SnSTe (P63mc) (+2% uniaxial strain along [1-100]) was studied in rVV10, where its calculated band gap equals 0.00 eV.
ZrCuSiAs-type ZnLaAsO was studied in vdW-DF-C09, where its calculated band gap equals 0.65 eV. Measurements on ZnLaAsO (P4/nmm) find a band gap of 1.5 eV (tetragonal ZrCuSiAs-type, quoted from earlier work).